{"formula": "Ba2Ta2O7", "sg": "Cmcm", "xc": "an optimally tuned hybrid with spin-orbit coupling", "calculated bandgap energy [eV]": 4.97}
{"formula": "fluorcaphite (SrCa4(PO4)3F)", "xc": "r2SCAN meta-GGA", "highest principal lattice thermal conductivity (LTC) at 300 K from an r2SCAN phonon BTE calculation [W/m·K]": 1.66}
{"formula": "Sc4ZrN4", "sg": "I4/m", "xc": "isotropic Eliashberg theory in r²SCAN", "superconducting critical temperature T_c from the isotropic Eliashberg equations [K]": 0.0}
{"formula": "Fe2SiO4 (iron(II) orthosilicate)", "sg": "Pnma", "xc": "Boltzmann equation in r²SCAN+U", "proportion of κ_lat carried by intermode tunnelling at 300 K calculated with r2SCAN+U [%]": 14.05, "mean fractional phonon linewidth ⟨Γ/ω⟩ at T = 300 K from r²SCAN+U [%]": 3.2}
{"formula": "Hf(SO4)2 (hafnium disulfate)", "sg": "Pnma", "xc": "r²SCAN+rVV10", "B_0 [GPa]": 95}
{"formula": "Tc2PdPt8", "sg": "C2/m", "case": "element: Pt", "xc": "PBEsol, harmonic", "minimum PBEsol ω_opt at Γ (< 0 if imaginary) [cm^-1]": 90, "ω_max(Γ) (PBEsol, no NAC) [cm^-1]": 226, "PBEsol frequency of the softest cell-doubling mode (negative values denote imaginary modes) [cm^-1]": 48, "most negative phonon frequency (PBEsol, 0 if no imaginary modes) [cm^-1]": 0, "maximum lattice vibrational frequency at the PBEsol level [cm^-1]": 229, "centroid of the PBEsol phonon density of states [cm^-1]": 143}
{"formula": "Sr6Y2Al4O15", "sg": "C2", "xc": "TASK", "calculated direct–fundamental bandgap difference (TASK) [eV]": 0.06}
{"formula": "CrSb2S4Br", "sg": "C2/m", "xc": "HSE06 hybrid DFT", "calculated smallest direct band-gap energy E_g,dir [eV]": 1.77, "calculated SOC-corrected band gap [eV]": 1.74}
{"formula": "Fe3B2", "sg": "P4/mbm", "xc": "r²SCAN, with independent particles", "k_film(248 nm)": 2.05, "index of refraction of the film at 248 nm": 2.02}
{"formula": "AgZn3GaS5", "sg": "P1", "xc": "HSE06 hybrid DFT", "calculated smallest direct band-gap energy E_g,dir [eV]": 2.91}
{"formula": "rock-salt scandium monosulphide", "sg": "Fm-3m", "case": "spin-orbit: if heavy", "xc": "r2SCAN meta-GGA", "r2SCAN logarithmically averaged phonon energy ħω_log, with the spin-orbit coupling correction if any [meV]": 16.2, "London magnetic penetration depth of the defect-free crystal (r2SCAN plus any SOC correction) [nm]": 40, "ξ_clean [nm]": 66, "relative spread of the superconducting gap over the Fermi surface (r2SCAN, with any SOC correction) [%]": 54, "electron–phonon coupling constant times mean square phonon energy (r2SCAN, including any spin–orbit correction) [meV²]": 324}
{"formula": "P2Te2O9", "sg": "Cc", "xc": "r²SCAN+rVV10", "volume [Å3/atom]": 12.9, "experiment": "volume = 13.21 Å³/atom (298 K, diffraction)"}
{"formula": "KInO2", "sg": "R-3m", "xc": "r²SCAN with independent particles and HSE06's gap, at 589 nm", "double refraction at 589 nm (if that is longer than the direct-gap wavelength)": 0.075, "n at 589 nm (for ħω < direct E_g)": 1.89}
{"formula": "ZrNiGa(11-21)", "sg": "P-62m", "case": "NM calculation", "xc": "r2SCAN meta-GGA", "surface energy σ [J/m^2]": 1.88}
{"formula": "δ1-lithium zinc orthophosphate", "xc": "DD-r²SCANH with spin-orbit coupling", "calculated bandgap energy [eV]": 8.68}
{"formula": "Y3Te4", "sg": "C2/m", "xc": "r²SCAN+rVV10", "B_0 [GPa]": 51}
{"formula": "AgIn2PSe2", "sg": "I-4m2", "xc": "r²SCAN+rVV10", "B_0 [GPa]": 59}
{"formula": "murdochite-type Ni6MnO8", "xc": "HSE06 hybrid DFT", "frequency of the highest optical mode at Γ calculated with the HSE06 hybrid functional, neglecting LO–TO splitting [cm^-1]": 622, "integrated molar absorption coefficient of the strongest IR line at the HSE06 level [km/mol per formula unit]": 4017, "HSE06 total integrated infrared absorption intensity per unit volume [km/mol per Å³]": 60.17, "relative contribution of the most intense peak to the total infrared intensity at the HSE06 level [%]": 46, "wavenumber of the most intense infrared band calculated with HSE06 [cm^-1]": 419}
{"formula": "YIr2B2C", "sg": "I4/mmm", "xc": "r2SCAN meta-GGA", "magnetization M [μ_B/atom]": 0.00}
{"formula": "Mg2Ga2TeS4", "sg": "P-3m1", "xc": "r²SCAN+rVV10", "κ-weighted median phonon MFP (r2SCAN, BTE, 300 K) [nm]": 29.9, "four-phonon scattering fraction for heat-carrying modes at 300 K from the Boltzmann transport equation with r2SCAN [%]": 6.2}
{"formula": "AgZnGaS3", "sg": "Cm", "xc": "r2SCAN meta-GGA", "magnetization M [μ_B/atom]": 0.00}
{"formula": "LiMgIrIn", "sg": "F-43m", "case": "spin-orbit: if heavy", "xc": "the Boltzmann equation for a metal (r²SCAN, scaled by Ziman's formula, with PBEsol's spin-orbit correction)", "phonon contribution to the resistivity at 77 K from Ziman's formula with the r2SCAN functional and any spin-orbit coupling (SOC) correction [μΩ cm]": 1.27}
{"formula": "Ca2Ge3O8", "sg": "C2/m", "case": "(31-1) surface", "xc": "r2SCAN meta-GGA", "surface energy σ [J/m^2]": 0.82}
{"formula": "Hf2Nb2C3", "sg": "C2/m", "xc": "r2SCAN meta-GGA", "B_0 [GPa]": 218}